Computed values

rock-salt ScS (space group Fm-3m) / AM05 (remark: without LO-TO splitting) / highest-frequency Γ mode without LO–TO splitting 323 cm⁻¹
Mg2SiO4 (space group P-3m1), +2.4% uniaxial strain along [1-100] / r²SCAN+D3(BJ) / E_strained − E_unstrained 2.583 meV/atom / axial stress under uniaxial loading (tensile positive) 3.231 GPa
Mg4Sc4ZnAg intermetallic (space group Cmmm) / r²SCAN / theoretical density 3.453 g cm⁻³ / average nearest-neighbor distance 2.962 Å / lattice parameter a 4.808 Å / unit-cell parameter b 18.74 Å / lattice parameter c 4.808 Å / mean bond length between the Ag site and its 8 nearest neighbours 2.911 Å
W3Mo3Al2 intermetallic (space group P-4m2) / HSE / density of electronic states g(E) within roughly 0.2 eV on either side of the Fermi level 0.571 states/eV per atom
Ta3Ru intermetallic (space group Immm) / HSE / density of electronic states g(E) within roughly 0.2 eV on either side of the Fermi level 0.366 states/eV per atom / mean Fermi velocity ⟨vF⟩ 6.274 10⁵ m/s
tantalum antimonide (TaSb4) (space group C2/c) / HISS / calculated VBM–CBM gap 0.0 eV
orthorhombic RuB2, +1% biaxial strain in the (010) plane / GGA-PBEsol / room-temperature resistivity 31 μΩ·cm [lab value: unstrained RuB2 (orthorhombic layered, puckered boron honeycomb, Pmmn): resistivity 22.5 μΩ cm (315 K, electrical transport)]
molybdenum gallium germanide (Mo4GaGe) (space group P4/mmm) / GGA-PBEsol (remark: without LO-TO splitting) / highest-frequency Γ mode without LO–TO splitting 242 cm⁻¹
Cu2HgSiSe2S2 (space group Fmm2) / PET-MAD-S 1.6 (machine-learned potential) / V/N 21 A^3/atom
Al2TeSe4 (space group I4/m), -3% uniaxial strain along [110] / GGA-PBEsol / E_strained − E_unstrained 2.989 meV/atom / axial stress under uniaxial loading (tensile positive) -1.330 GPa
chromium boride (CrB4) (space group Immm), -0.8% biaxial strain in the (001) plane / PET-OMAD-S (machine-learned potential) / lowest ω_opt(Γ) (< 0 if imaginary) 450.2 cm⁻¹
potassium copper sulfide (KCuS) (space group P-6m2) / GGA-PBEsol / lowest ω_opt(Γ) (< 0 if imaginary) 114.8 cm⁻¹ / phonon thermal conductivity perpendicular to the c-axis at 300 K 5.645 W/(m K) / phonon thermal conductivity along the c-axis at 300 K 2.172 W/(m K)
CdMg3S2Te2 (space group Pm) / GGA-PBEsol / S-wave velocity of the polycrystalline material 1.964 km/s / Debye temperature from elastic constants 216.7 K
Zr2Ti3Al (space group R-3m) / HSE / calculated VBM–CBM gap 0.0 eV
CrFe4Pt intermetallic (space group F-43m) / mBEEF / V/N 13 A^3/atom
RbErTe2 (space group R-3m) / r²SCAN / magnetization M 0.7 μ_B/atom
indium gallium nitride (In2GaN3) (space group P-3m1), +0.75% uniaxial strain along [0001] / LDA / V/N 11 A^3/atom
Tl3Ga3SSe5 (space group Cm) / HISS / calculated direct gap Eg,dir 0.992 eV
calcium hafnium oxide (Ca2Hf3O8) (space group C2/m) / LDA / average high-frequency dielectric constant 3.873 / static refractive index n(0) averaged over directions 1.968
Ru2Cu2Zn3Cd intermetallic (space group Fmmm) / AM05 / density of electronic states g(E) within roughly 0.2 eV on either side of the Fermi level 0.421 states/eV per atom
LaIr (space group P63/mmc) / HSE / V/N 25 A^3/atom
HfNbZn2 intermetallic (space group Fm-3m) / rSCAN / density of electronic states g(E) within roughly 0.2 eV on either side of the Fermi level 0.964 states/eV per atom / mean Fermi velocity ⟨vF⟩ 2.629 10⁵ m/s
HfTaAl2 (space group Cmmm) / r²SCAN / lowest ω_opt(Γ) (< 0 if imaginary) 75.09 cm⁻¹ / λ 0.562 / average distance an electron travels between collisions at 300 K 7.380 nm
CH3Cl (space group Cmc2_1), at 3 GPa / revM11 / calculated direct gap Eg,dir 13.30 eV
stannite Cu2HgSiTe4 (space group I-42m), -0.8% uniaxial strain along [100] / PET-OMat-S (machine-learned potential) / V/N 29 A^3/atom
SiGe (space group R-3m) / r²SCAN / V/N 21 A^3/atom
L12 FePd3 (space group Pm-3m) / MS-PBEl / magnetization M 1.1 μ_B/atom [lab value: saturation moment per atom 1.09 μB (experimental moment per formula unit)]
GaAl3As4 (space group R3m) / OFR2 / V/N 23 A^3/atom
GeSi7 (space group P3m1), -1.5% biaxial strain in the (10-10) plane / OFR2 / E_strained − E_unstrained 6.545 meV/atom / mean in-plane normal stress in the tension-positive convention -3.382 GPa
NaAg3Br3I (space group Cm) / GGA-PBEsol / E_form -0.7 eV atom⁻¹
potassium nitride (KN3) (space group R-3m) / optB88-vdW / V/N 20 A^3/atom [lab value: KN3 (I4/mcm): volume 16.62 Å³/atom (diffraction)]
lanthanum copper oxide (LaCuO3) (space group R-3c), +2.4% uniaxial strain along [11-20], other dimensions held / MACE-MPA-0 (machine-learned potential) (remark: without LO-TO splitting) / highest-frequency Γ mode without LO–TO splitting 484 cm⁻¹